Computed values

N2H9InP2O8 (space group Fdd2) was studied in r2SCAN shifted to the HSE06 gap, where its direct optical absorption onset E_onset at 1 μm⁻¹ equals 6.62 eV, its calculated absorption onset relative to the band gap equals 0.64 eV, its direct optical absorption onset E_onset at 10 μm⁻¹ equals 7.55 eV, its direct optical absorption coefficient α at λ = 589 nm equals 0.00 per μm and its photovoltaic efficiency limit of a 0.5 μm film from direct optical transitions equals 0.0 %.

CsCl-type RuSi was studied in r2SCAN meta-GGA, where its L* equals 68, its a* equals 1, its CIELAB b* equals -3 and its C*ab equals 3.

C4H6N2O (space group Fdd2, No. 43) was studied in r2SCAN+rVV10, where its occupation n_2p per C atom equals 2.7, its VBM-referenced center of mass of the occupied C 2p partial DOS equals -5.30 eV, its occupation n_1s per H atom equals 0.6, its VBM-referenced center of mass of the occupied H 1s partial DOS equals -6.52 eV, its occupation n_2p per O atom equals 4.8 and its VBM-referenced center of mass of the occupied O 2p partial DOS equals -3.61 eV.

Within r2SCAN meta-GGA, the Sr-Rh-Sn compound SrRh2Sn2 (space group P4/nmm, No. 129) is found to have a DOS at EF of 0.49 per eV per atom.

The 193Ir Mössbauer parameters of Hf-Ti-Ir-In compound Hf2TiIr2In3 (space group Amm2, No. 38) was studied in r2SCAN meta-GGA, where its iridium isomer shift referenced to metallic iridium equals 1.47 mm/s.

Na2NiFeF7 (space group Imma) was studied in r2SCAN+U, where its shear modulus of elasticity equals 36.1 GPa, its Young's modulus E equals 91.6 GPa, its Poisson coefficient equals 0.27, its mass density equals 3.54 g/cm^3, its inverse volume compressibility equals 65.7 GPa and its elastic anisotropy index Aᵁ equals 0.17.

Within r2SCAN meta-GGA, strontium palladium copper silicide (SrPdCuSi2) (space group I-4m2, No. 119) is found to have a bulk elastic modulus of 98 GPa.

Within r2SCAN meta-GGA, the Ca-La-In compound Ca5LaIn6 (space group Cmmm, No. 65) is found to have a spectral width of the hyperbolic regime of 0.00 eV and a mean imaginary part of the interband dielectric function from 800 to 2500 nm of 27.

the La-Au-Al compound La4Au3Al (space group Pmm2, No. 25) was studied in r2SCAN meta-GGA, where its inverse volume compressibility equals 61.1 GPa.

The 193Ir Mössbauer parameters of Zr-Ir-Ga compound Zr3IrGa5 (space group P-62m, No. 189) was studied in r2SCAN meta-GGA, where its iridium isomer shift referenced to metallic iridium equals 0.68 mm/s.

TlGeVI6 (space group P312, No. 149) was studied in r2SCAN+U+rVV10, where its unsigned on-site spin magnetic moment (V, w/ SOC) equals 2.48 Bohr magnetons.

the Cs-Hg compound Cs2Hg5 (space group C2/m, No. 12) was studied in r2SCAN meta-GGA, where its mean net atomic charge of Cs from Bader analysis equals 0.72 e and its mean net atomic charge of Hg from Bader analysis equals -0.29 e.

Ba4Cu2Sc2O9 (space group Fmmm) was studied in r2SCAN meta-GGA, where its first-order pressure coefficient of the electronic gap equals -18.6 meV/GPa, its calculated ∂Eg/∂(ln V) equals 1.92 eV, its calculated dE_g^dir/d ln V equals 2.05 eV, its d(log moment)/d(log volume) equals 3.44 and its inverse volume compressibility equals 103 GPa.

Within r2SCAN meta-GGA, scandium rhodium silicide (Sc3Rh2Si4) (space group Pnma, No. 62) is found to have a volume of 16.3 A^3/atom.

When BaTeO3 (P21/m) is measured, the optical gap is 3.8 eV (from a Tauc plot for direct transitions, at an unstated temperature, by diffuse reflectance, on a powder). Within r2SCAN meta-GGA, BaTeO3 (space group P21/m, No. 11) is found to have a r2SCAN band gap before spin-orbit correction of 3.15 eV.

KAg(SO4)2 (space group P-1, No. 2) was studied in HSE06 hybrid DFT, where its calculated E_gap equals 2.07 eV.

Within r2SCAN+rVV10, BeSe2O5 (space group P-1, No. 2) is found to have an electron DOS mass mde of 2.8 mₑ, an effective density of states in the conduction band at 300 K of 1.1e+20 cm^-3, an energy separation to the next conduction band of 0.39 eV, a hole eff. mass of 3.3 mₑ, a density-of-states mass md* for holes of 7.7 mₑ and a Nv at 300 K of 5.4e+20 cm^-3.

Within r2SCAN+rVV10, rubidium iron telluride (Rb2FeTe2) (space group Ibam, No. 72) is found to have an occupation n_5p per Te atom of 5.1 and a VBM-referenced center of mass of the occupied Te 5p partial DOS of -2.01 eV.

the Hf-Cu-Ga compound Hf3Cu4Ga2 (space group C2/m, No. 12) was studied in r2SCAN meta-GGA, where its imaginary part of the dielectric constant due to interband transitions at 0.5 eV equals 68, its imaginary part of the dielectric constant due to interband transitions at 0.75 eV equals 44, its imaginary part of the dielectric constant due to interband transitions at 1 eV equals 43, its imaginary part of the dielectric constant due to interband transitions at 1.25 eV equals 27, its imaginary part of the dielectric constant due to interband transitions at 1.5 eV equals 21 and its imaginary part of the dielectric constant due to interband transitions at 2 eV equals 15.

sodium ruthenium oxide (Na3RuO5) (space group P3121, No. 152) was studied in r2SCAN meta-GGA, where its occupation n_4d per Ru atom equals 5.2, its VBM-referenced center of mass of the occupied Ru 4d partial DOS equals -6.01 eV, its occupation n_2p per O atom equals 4.9 and its VBM-referenced center of mass of the occupied O 2p partial DOS equals -2.94 eV.

Within r2SCAN meta-GGA, strontium silver iridium oxide (Sr2AgIrO6) (space group P-1, No. 2) is found to have a shortest Ir–O bond length of 1.90 angstrom, a shortest Ag–O bond length of 2.13 angstrom and a shortest Sr–O bond length of 2.45 angstrom.

Within r2SCAN meta-GGA, francium sodium mercury fluoride (Fr4NaHg3F12) (space group Im-3m, No. 229) is found to have a mean net atomic charge of Fr from Bader analysis of 0.94 e, a mean net atomic charge of Na from Bader analysis of 0.92 e, a mean net atomic charge of Hg from Bader analysis of 1.39 e and a mean net atomic charge of F from Bader analysis of -0.74 e.

Within r2SCAN+U, potassium manganese fluoride (KMnF3) (space group Pnma, No. 62) is found to have a magnetic moment per atom of 0.00 μB/atom.

Within r2SCAN+rVV10, barium phosphide (Ba5P4) (space group Cmce, No. 64) is found to have an occupation n_5p per Ba atom of 6.0, a VBM-referenced center of mass of the occupied Ba 5p partial DOS of -13.28 eV, an occupation n_3p per P atom of 4.7 and a VBM-referenced center of mass of the occupied P 3p partial DOS of -1.44 eV.